DFT results

* tetragonal Zn₄CoS₅ in I4̄, #82: r²SCAN calculated density 4.13 g/cm3, energy relative to the most stable decomposition products 13 meV atom⁻¹, cohesive energy 3.41 eV/atom
* tetragonal MgZn₄O₅ in I4̄, #82: r2SCAN, averaged at 300 K, over all directions mean hole effective mass mh* 1.94 m0
* trigonal Cd₂GaC in P3̄1m, #162: r²SCAN ΔHf 0.07 eV/atom
* tetragonal Cs₂ZnPb in P4₂/m, #84: HSE06 V/N 47.8 Å³ per atom
* tetragonal FeCoNi₂ in P4/mmm, #123: r²SCAN highest magnetic moment on any atom 3.04 μB, net magnetization 1.61 T, magnitude of the spin polarisation of the Fermi-level density of states 53 %, ferromagnetic stabilization energy relative to the lowest competing magnetic order 128 meV per magnetic atom
* tetragonal Si₇Se₁₂S₂ in I4̄2d, #122: HSE06 calculated direct gap Eg^dir 3.03 eV, calculated density 3.01 g/cm3, energy relative to the most stable decomposition products 34 meV atom⁻¹
* LiBaN in P4/nmm: r2SCAN+rVV10 B0 43 GPa
* 4H-gallium nitride: r²SCAN calculated Kane energy parameter of the lowest vertical band-to-band transition 11.34 eV
* hexagonal Li₅Sr₃Si₄ in P6̄, #174: r2SCAN+rVV10 (remark: the magnetic order is undecided) highest magnetic moment on any atom 0.10 μB, net magnetization 0.00 T, magnitude of the spin polarisation of the Fermi-level density of states 9 %
* tetragonal CuMg₂AlSe₄ in I4̄2m, #121: r²SCAN B0 58 GPa
* orthorhombic Ba₄Bi₂Cd₂O₁₀(O₂) in Amm2, #38: r2SCAN+rVV10, from the Fermi surface average plasma frequency 0.91 eV
* monoclinic Sr₃Rh in C2/m, #12: phonons alone in r2SCAN, at 300 K electron mean free path λ at room temperature (r2SCAN) 14.4 nm
* rhombohedral SbAsTe₃ in R3m, #160, (0001)-oriented surface: r2SCAN+rVV10 surface energy per unit area 0.18 J/m²
* monoclinic MgAl₄HfN₆ in Cm, #8: r2SCAN, for one domain at 0 K unsigned longitudinal piezoelectric modulus d in the c direction 13.1 pC/N
* Ru2Os4Ir in P63/mmc: r2SCAN, with independent particles film extinction coefficient at 365 nm 4.52, Re(ñ) of the film at 365 nm 3.29
* MgNi3C in Pm-3m: r2SCAN, Reuss's bound at 300 K Reuss bulk modulus KR at room temperature (r2SCAN) 179.4 GPa [experiment: bulk modulus 156.9 GPa (powder, synchrotron XRD in a diamond anvil cell to 32 GPa)]
* hexagonal scandium monosulfide in P6₃/mmc, #194, (101̄2)-oriented surface: r²SCAN surface energy per unit area 0.97 J/m²
* tetragonal MgZn₂BeS₄ in I4̄2m, #121, temperature: 300: r2SCAN+rVV10 largest eigenvalue of κ_lat (r2SCAN, phonon BTE, T = 300 K) 18.60 W m-1 K-1, κL (avg., isotopically pure, 300 K, r2SCAN-BTE) 18.76 W m-1 K-1, four-phonon scattering fraction for heat-carrying modes at room temperature from the Boltzmann transport equation with r2SCAN 8.4 %, Λ50 at room temperature (phonon BTE, r2SCAN) 157.7 nm, κL along a at room temperature (BTE, r2SCAN) 18.60 W m-1 K-1, κ_lat,b (300 K, BTE, r2SCAN) 18.60 W m-1 K-1
* tetragonal Al₂GeSe in P4̄m2, #115: r2SCAN+rVV10 rigidity modulus 37 GPa, tensile modulus 93 GPa
* perovskite-type YRh3B in Pm-3m, (111) surface: r2SCAN+rVV10 electron work function 4.59 eV
* BeSiO3 in R-3c, temperature: 300: r²SCAN largest eigenvalue of κ_lat (r2SCAN, phonon BTE, T = 300 K) 19.97 W m-1 K-1, κL (avg., isotopically pure, 300 K, r2SCAN-BTE) 17.13 W m-1 K-1, four-phonon scattering fraction for heat-carrying modes at room temperature from the Boltzmann transport equation with r2SCAN 12.2 %, Λ50 at room temperature (phonon BTE, r2SCAN) 31.0 nm, κL along a at room temperature (BTE, r2SCAN) 15.65 W m-1 K-1, κ_lat,b (300 K, BTE, r2SCAN) 15.65 W m-1 K-1
* Ti2Nb3Co4CuGe5 in I-4m2, temperature: 300: Boltzmann equation in the hybrid HSE06 average lattice thermal conductivity at room temperature from the Boltzmann transport equation (HSE06) 19.29 W m-1 K-1, LTC in the most thermally resistive direction at room temperature from the phonon Boltzmann equation at the HSE06 level 12.52 W m-1 K-1, κL,max/κL,min at room temperature (HSE06, BTE) 1.81, HSE06-BTE average phonon linewidth normalized by frequency at room temperature 0.37 %, coherence fraction κC/κL at room temperature (HSE06, BTE) 1.59 %
* ZnAlSbTe in R3m, (01-15) surface: r2SCAN+rVV10 (remark: may be polar) surface energy per unit area 0.79 J/m²
* hexagonal LiLuMo₃O₈ in P6₃mc, #186: r2SCAN+U V/N 11.6 Å³ per atom
* Nb2N in P4/mmm: r²SCAN magnetization M 0.00 μB per atom
* tetragonal Ag₂GaBO₄ in I4̄, #82: strained cells' stresses (r2SCAN) longitudinal elastic modulus (AMSET input) 198 GPa
* LiFeO2 in Pna21: r2SCAN+U, with HSE06's ε∞ top of the phonon spectrum at Γ with the LO–TO correction applied 757 1/cm
* AlN in F-43m: r²SCAN Debye sound velocity 6.92 km/s, maximum sound velocity over all directions 12.03 km/s, minimum sound velocity over all directions 4.73 km/s, polycrystalline acoustic impedance 35.5 MRayl, amorphous limit of the lattice thermal conductivity at room temperature from the Cahill model 1.66 W m-1 K-1 [experiment: AlN (P63mc): mean speed of sound 7.092 km/s (single crystal, average of measured single-crystal elastic constants)]
* triclinic Rb₆PtGe₂O₂S₆ in P1̄, #2: rev-vdW-DF2 calculated density 3.83 g/cm3, energy relative to the most stable decomposition products 38 meV atom⁻¹
* rhombohedral silver niobate in R3c, #161: HSE06 calculated energy band gap 3.48 eV [experiment: AgNbO3 (phase not stated): band gap 2.9 eV]
* rhombohedral CoNi₂CuSi₄ in R3̄m, #166: PBEsol calculated density 5.99 g/cm3, energy relative to the most stable decomposition products 53 meV atom⁻¹, DOS at EF 0.30 per eV per atom
* monoclinic Os₂NBr₈ in C2/m, #12: rev-vdW-DF2 ΔHf -0.13 eV/atom